With DFT-PBEsol, we obtain for SnS2 (Fd-3m) (remark: without LO-TO splitting) a maximum zone-center phonon frequency (no LO-TO splitting) of 315 cm⁻¹. As measured, SnS2 (P-3m1) has a highest zone-centre phonon of 339 cm⁻¹ (single crystal, room-temperature far-infrared reflectivity).
With DFT-r2SCAN, we obtain for AgP$_{2}$ (P2$_{1}$/c, No. 14) an average volume per atom of 19.0 Å^3/atom. Experimentally, AgP2 (P21/c) has a volume of 18.76 Å³/atom (diffraction).